Simulation summary

## orthorhombic AlBO3 [Pbca]
r²SCAN0 results
calculated energy gap: 10.03 eV

## monoclinic MnCuKO3 [C2/c]
DFT-r2SCAN results
cell volume per atom: 13.6 Å^3/atom

## half-Heusler CoTiAs [F-43m]
DFT-r2SCAN results
calculated density: 7.00 g cm⁻³
signed distance to the hull of all other phases (positive above): -153 meV atom⁻¹
cohesive energy Ec: 4.95 eV/atom

## MnCoSi [P4/nmm]
DFT-r2SCAN results
largest site-resolved magnetic moment: 3.61 μB
net magnetization: 0.00 T
magnitude of the spin polarisation P at the Fermi energy: 0.0 %
magnetic energy difference ΔE = E_other − EFM (lowest-energy other order): -76 meV per magnetic atom
experimental value: MnCoSi (Pnma): ordered moment = 2.2 μB (for Mn, roughly, in the non-collinear state)